DFT results

Calculations on IrRh2Pt(1 1 0) [P4/mmm] (film thickness 5.7 Å) with DFT-HSE06 yield a calculated band gap of 0.0 eV.
With DFT-r2SCAN, we obtain for RuRh4Al5(1 1 0) [P4/mmm] (film thickness 4.2 Å) a calculated band gap of 0.0 eV.
With r²SCAN+D4, we obtain for NaBeP [P4/nmm] a calculated band gap of 1.9 eV.
With rVV10, we obtain for the (100) surface of NpNi2Ge2 [I4/mmm] (6.0 Å film) (remark: not the ground state) a calculated band gap of 0.0 eV.
With DFT-HSE06, we obtain for a sheet of Pb4O2SBr2 [C2/m] (2 layers) a calculated band gap of 2.5 eV.
With DFT-r2SCAN, we obtain for NbNiGe(1 0 0) [Pnma] (film thickness 12.5 Å) a calculated band gap of 0.0 eV.
With HSE06+D3(BJ), we obtain for Sb3AsP12 [R3m] a calculated band gap of 0.0 eV.
With DFT-HSE06, we obtain for Pd6SnTe2(1 0 0) [I4mm] (film thickness 4.0 Å) a calculated band gap of 0.0 eV.
Calculations on the (10-10) surface of MgCu3Zn2 [P63/mmc] (3.6 Å film) with HSE03 yield a calculated band gap of 0.0 eV.
With DFT-HSE06, we obtain for KNaZnSe2 [C2/c] a calculated band gap of 2.8 eV.
Calculations on CaY3Bi4 [P2/c] with HSEsol yield a calculated band gap of 0.0 eV.
Calculations on a (100)-cut slab of TaNb8 (~10 Å thick, outermost Nb replaced by Hf) with optPBE-vdW yield a calculated band gap of 0.0 eV.
With DFT-HSE06, we obtain for Hf6In5Sb(0 1 0) [Cmmm] (film thickness 13.2 Å) a calculated band gap of 0.0 eV.
With DFT-HSE06, we obtain for CoAuIn(11-20) [P3m1] (film thickness 6.7 Å) a calculated band gap of 0.0 eV.
Calculations on the (110) surface of MnP-type WP [Pnma] (4.2 Å film) with DFT-HSE06 yield a calculated band gap of 0.0 eV. Experiment gives bulk WP (Pnma) a band gap of 0 eV (a metal, no gap).
Calculations on HfTi6Sn4(10-11) [R-3m] (film thickness 4.8 Å) with HISS yield a calculated band gap of 0.0 eV.
With LDA (VWN), we obtain for a two-dimensional (2D) nanosheet of zirconium monotelluride (ZrTe) [P4/nmm] (1L nanosheet) a calculated band gap of 0.0 eV.
Calculations on ordered Mg0.4Zn0.6O [Imm2] with r²SCAN+D4 yield a calculated band gap of 2.1 eV. In the lab, Mg0.4Zn0.6O (alloy, wurtzite, P63mc) shows an optical gap of 4.35 eV (film, 298 K, direct-gap plot, excitonic edge, barrier layer, optical transmittance).
With DFT-HSE06, we obtain for Nb5Cr4Fe [P4/mmm] a calculated band gap of 0.0 eV.
With DFT-HSE06, we obtain for Mg2CdHf3N6 [P31m] a calculated band gap of 3.4 eV.
Calculations on the (111) surface of Ti3In [Pm-3m] (9.5 Å film) with DFT-PBEsol yield a calculated band gap of 0.0 eV.
Calculations on a (100)-cut slab of CaMgPt2Al (~10 Å thick, outermost Al replaced by Ga) with DFT-PBEsol yield a calculated band gap of 0.0 eV.
With HSE12s, we obtain for SrZn2(10-10) [P63/mmc] (film thickness 15.0 Å) a calculated band gap of 0.0 eV.
With DFT (LDA), we obtain for ordered In0.5Al1.5NAs(11-20) [P3m1] (film thickness 3.6 Å) a calculated band gap of 2.0 eV.